| formula | symmetry | case | method | remark | result | expt. |
|---|---|---|---|---|---|---|
| Sb3AlPAs3 | No. 6 | - | PET-OMAD-S (machine-learned potential) | - | bulk modulus 49 GPa | - |
| Sr2HfSnO6 | Fm-3m | - | PBE | - | electron effective mass 0.34 m_e | - |
| YVAs2 | P4/mmm | +3% biaxial strain in the (001) plane | MACE-MPA-0 (machine-learned potential) | - | volume 22.2 Å³/atom | - |
| CaFe2S4 | No. 141 | at 6 GPa | PBE | - | lattice constant a 6.270 Å; lattice constant c 11.65 Å; density 4.061 g/cm³; mean distance to the nearest neighbour 2.342 Å; shortest distance from S to its first shell of neighbours 2.300 Å; longest distance from S to its first shell of neighbours 2.302 Å | - |
| C | - | two-dimensional structure, +4.8% uniaxial strain in its plane, at right angles to a shortest lattice vector | SCC-DFTB+LJ (tight binding) | - | energy relative to the unstrained cell 69.89 meV/atom; uniaxial stress, positive in tension 17.14 N/m | - |
| CdSnO3 | No. 155 | - | PBE+D3 | - | electron effective mass 0.13 m_e | - |
| NiAs-type BaO | P63/mmc | -2.4% uniaxial strain along [1-100], other dimensions held | PBEsol | doubtful | hole mass (harmonic mean over directions) 1.082 m_e | - |
| ordered AsSbSe1.5Te1.5 | - | two-dimensional structure | LDA | doubtful | ionization potential 5.30 eV | - |
| Bi3SbTe6 | R3m | +1% biaxial strain in the (001) plane | GFN1-xTB (tight binding) | - | energy relative to the unstrained cell 1.050 meV/atom; mean in-plane stress, positive in tension 0.567 GPa | - |
| IrPt7Si8 | Pm | - | MACE-MPA-0 (machine-learned potential) | - | lowest optical phonon at the zone centre (negative if imaginary) 29.84 cm⁻¹ | - |
| VMoAs2 | No. 156 | - | r2SCAN | - | density 7.880 g/cm³; mean distance to the nearest neighbour 2.508 Å; lattice constant a 3.309 Å; lattice constant c 13.19 Å; mean distance from the As site to its 6 nearest neighbours 2.524 Å | - |
| V3B4 | No. 71 | - | r2SCAN | - | volume 8.5 Å³/atom | volume = 8.62 Å³/atom (295 K, diffraction) |
| anatase TiO2 | No. 141 | +1% biaxial strain in the (001) plane | PBEsol | - | energy relative to the unstrained cell 1.902 meV/atom; mean in-plane stress, positive in tension 2.858 GPa | - |
| ordered Ge0.5Sn0.5O | No. 129 | - | rev-vdW-DF2 | - | formation energy -1.32 eV/atom | - |
| NaMgAlSe3 | No. 15 | - | MACE-MPA-0 (machine-learned potential) | - | formation energy -0.90 eV/atom | - |
| Sc2Y3In3O12 | No. 146 | - | LAK | - | electron effective mass 0.43 m_e | - |
| CdCr2Se4 spinel | - | - | SevenNet-l3i5 (machine-learned potential) | - | volume 23.0 Å³/atom | volume = 22.12 Å³/atom (diffraction) |
| orthorhombic MnCoSi | Pnma | +4.5% shear strain between [010] and [100] | PBE | - | density of states within about 0.4 eV of the Fermi level 0.654 states/eV per atom; spin polarisation near the Fermi level -24.67 %; largest spin moment on one atom 2.920 μB; energy relative to the unstrained cell 8.397 meV/atom; shear stress 4.974 GPa | unstrained MnCoSi (Pnma): ordered moment = 2.2 μB (powder, for Mn, neutron diffraction) |
| SnHgSeTe | No. 6 | - | PBEsol | - | mean distance from the Hg site to its first shell of neighbours 2.852 Å | - |
| TaMoS4 | - | two-dimensional structure, -0.8% biaxial strain in its plane | PBEsol | - | mean distance to the nearest neighbour 2.410 Å; height between the outermost atoms 3.131 Å; shortest distance from S to its first shell of neighbours 2.406 Å; longest distance from S to its first shell of neighbours 2.444 Å | - |
| Rh5B4 | P63/mmc | - | PET-OMat-S (machine-learned potential) | - | formation energy -0.35 eV/atom | - |
| LiSbO2 | R-3m | - | PBE+D3(BJ) | - | bulk modulus 79 GPa | - |
| ordered Ca0.5Sr0.5HfO3 | No. 123 | at 5 GPa | optB88-vdW | - | volume 13.3 Å³/atom | - |
| PdAu | R-3m | +1% biaxial strain in the (0001) plane | vdW-DF-cx | - | density of states within about 0.2 eV of the Fermi level 0.616 states/eV per atom; mean Fermi velocity 5.159 10⁵ m/s; energy relative to the unstrained cell 2.599 meV/atom; mean in-plane stress, positive in tension 2.554 GPa | - |
| SrTiO3 | No. 160 | - | PBE | - | volume 12.4 Å³/atom | SrTiO3 (Pm-3m): volume = 11.91 Å³/atom (diffraction) |
| HfSnO4 | No. 82 | - | PBE | - | density 3.370 g/cm³; mean distance to the nearest neighbour 1.939 Å; lattice constant a 6.302 Å; lattice constant c 8.963 Å; mean distance from the O site to its 2 nearest neighbours 1.942 Å | - |
| MoS2 | - | two-dimensional structure, +2% biaxial strain in its plane | non-SCC DFTB+LJ (tight binding) | - | lowest optical phonon at the zone centre (negative if imaginary) 480.2 cm⁻¹ | - |
| PtNiCu3 | No. 156 | - | PBEsol | - | volume 13.2 Å³/atom | - |
| ZrTaVSi6 | P2 | - | r2SCAN | - | density of states within about 0.2 eV of the Fermi level 0.249 states/eV per atom | - |
| MgCrPBr | No. 25 | +3% shear strain between [010] and [001] | PBEsol | - | mean distance to the nearest neighbour 2.433 Å; shortest distance from Mg to its first shell of neighbours 2.454 Å; longest distance from Mg to its first shell of neighbours 2.689 Å | - |
| ordered PbS0.6Te0.4 | No. 139 | +1.5% biaxial strain in the (110) plane | PET-MAD-S 1.6 (machine-learned potential) | - | energy relative to the unstrained cell 4.883 meV/atom; mean in-plane stress, positive in tension 1.660 GPa | - |
| Sn2SiGeS4Se4 | C2 | - | r2SCAN | - | electron effective mass 0.37 m_e | - |